Simulation summary

Q: What does MACE-MPA-0 (machine-learned potential) give for tetragonal HfO<sub>6</sub>SrTi<sub>2</sub> (space group P4/mmm) (remark: without LO-TO splitting)?
A: The highest optical phonon frequency at Γ is 775 cm⁻¹.

Q: What does PET-OMAD-S (machine-learned potential) give for orthorhombic C<sub>3</sub>Nb<sub>2</sub>Ta (space group Immm) (remark: without LO-TO splitting)?
A: The highest optical phonon frequency at Γ is 641 cm⁻¹.

Q: What does PET-OMat-S (machine-learned potential) give for an ultrathin sheet of BrCdI (-0.8% equibiaxial in-plane strain) (remark: without LO-TO splitting)?
A: The highest optical phonon frequency at Γ is 155 cm⁻¹.

Task: estimate the DFT (LDA) result for tetragonal CoNi<sub>4</sub>Si<sub>10</sub> (space group I4/m) (remark: without LO-TO splitting).
Answer: highest optical phonon frequency at Γ 417 cm⁻¹

Task: estimate the DFT-PBEsol result for wurtzite BeSe (space group P63mc) (remark: without LO-TO splitting).
Answer: highest optical phonon frequency at Γ 563 cm⁻¹
Experiment gives BeSe (F-43m) a highest zone-centre phonon of 501 cm⁻¹ (film, Raman scattering).

Task: estimate the DFT-PBEsol result for rhombohedral ordered Sn<sub>0.75</sub>Si<sub>0.25</sub>O<sub>2</sub> (space group R-3) (+2.4% (0001) biaxial strain) (remark: without LO-TO splitting).
Answer: highest optical phonon frequency at Γ 685 cm⁻¹

Q: What does DFT-PBEsol give for trigonal CuGaOSe (space group P3m1) (remark: without LO-TO splitting)?
A: The highest optical phonon frequency at Γ is 343 cm⁻¹.

Q: What does MACE-MPA-0 (machine-learned potential) give for NbTaCSi (space group Pmm2) (remark: without LO-TO splitting)?
A: The highest optical phonon frequency at Γ is 324 cm⁻¹.

Task: estimate the DFT-PBE result for BaSrF4 (space group P4/mmm) (+1% biaxial strain in the (100) plane) (remark: without LO-TO splitting).
Answer: highest optical phonon frequency at Γ 320 cm⁻¹

Task: estimate the PBE+D4 result for cubic CuLi<sub>2</sub>Sb (space group Fm-3m) (remark: without LO-TO splitting).
Answer: highest optical phonon frequency at Γ 361 cm⁻¹

Q: What does PET-OMat-S (machine-learned potential) give for rhombohedral C<sub>2</sub>HfMoV (space group R3m) (remark: without LO-TO splitting)?
A: The highest optical phonon frequency at Γ is 651 cm⁻¹.

Q: What does PBE+D3(BJ) give for monoclinic HfSSe (space group P2/m) (+3% (100) biaxial strain) (remark: without LO-TO splitting)?
A: The highest optical phonon frequency at Γ is 299 cm⁻¹.

Q: What does MACE-MPA-0 (machine-learned potential) give for an ultrathin sheet of Br<sub>3</sub>Cr (remark: without LO-TO splitting)?
A: The highest optical phonon frequency at Γ is 288 cm⁻¹.

Task: estimate the PET-MAD-S 1.6+D3(BJ) (machine-learned potential) result for trigonal Se (space group P3<sub>1</sub>21) (+1.5% (0001) biaxial strain) (remark: doubtful: it relaxed to a cell whose proportions differ from the given one's by over 8%; without LO-TO splitting).
Answer: highest optical phonon frequency at Γ 225 cm⁻¹
Experiment gives unstrained Se (P3221) a highest zone-centre phonon of 237 cm⁻¹ (Raman-active A1 mode).

Q: What does DFT-PBEsol give for trigonal ordered Si<sub>0.5</sub>Ge<sub>0.5</sub> (space group P3m1) (+2% (0001) biaxial strain) (remark: without LO-TO splitting)?
A: The highest optical phonon frequency at Γ is 468 cm⁻¹.
In the lab, Si0.5Ge0.5 (diamond-type random alloy, Fd-3m) shows a highest zone-centre phonon of 490 cm⁻¹ (film, 300 K, Raman scattering).

Task: estimate the PET-OMat-S (machine-learned potential) result for rhombohedral NiSnTe<sub>2</sub> (space group R-3m) (remark: without LO-TO splitting).
Answer: highest optical phonon frequency at Γ 167 cm⁻¹